Simulation summary

At the r²SCAN+rVV10 level, a sheet of HfVSnS6 (space group Cm) (2 layers) shows a maximum site-projected spin moment of 1.115 Bohr magnetons.
At the AM05 level, HfCrRuAl(110) (space group F4̄3m) (d_slab = 19.8 Å) shows a maximum site-projected spin moment of 3.123 Bohr magnetons.
According to MGGAC, CrVP₂O₈F₂ (space group P1̄) has a maximum site-projected spin moment of 2.814 Bohr magnetons.
According to HSE12s, a (001) film of FeF₂ (around 10 Å in thickness) (remark: not the ground state) has a maximum site-projected spin moment of 3.630 Bohr magnetons.
According to r²SCAN+D4, Sr_Cs (19-fold site) in hexagonal Cs₂NaGaF₆ (1-in-8 replacement) (remark: doubtful: differences from other cells or methods may come from unequal k-meshes, smearings or other settings) has a maximum site-projected spin moment of 0.225 Bohr magnetons.
At the r²SCAN+rVV10 level, langasite-type Sr₃Fe₃Si₂SbO₁₄ (remark: not the ground state) shows a maximum site-projected spin moment of 3.894 Bohr magnetons. As measured, it has an ordered moment of 4.31 μB (for Fe, 1.8 K, neutron powder diffraction).
At the r²SCAN+rVV10 level, Mg_V (site 1 of 3) in TiV₃O₆ (space group R3m) (1-in-9 replacement) shows a maximum site-projected spin moment of 1.436 Bohr magnetons.
According to HSE06, a (110) film of Pt₄Pd₅Zn₄ (approximately 14 Å thick, indexed in the ordered unit cell, with Ni on the outermost Pt sites) (remark: doubtful) has a maximum site-projected spin moment of 1.044 Bohr magnetons.
At the GGA-PBEsol level, Tl₂ReCl₂Br₄(001) (space group C2/m) (d_slab = 11.8 Å) (remark: not the ground state) shows a maximum site-projected spin moment of 1.840 Bohr magnetons.
At the r²SCAN level, W substituting for Hf in cotunnite HfO2 (space group Pnma) (1 in 8) (remark: doubtful) shows a maximum site-projected spin moment of 1.022 Bohr magnetons.
According to r²SCAN, Re substituting for Ti in rutile TiO2 (space group P42/mnm) (1 in 16) (remark: doubtful: two programs disagree under PBEsol) has a maximum site-projected spin moment of 1.502 Bohr magnetons.
At the r²SCAN+rVV10 level, B2 ScCo(110) (d_slab = 13.0 Å) shows a maximum site-projected spin moment of 1.395 Bohr magnetons.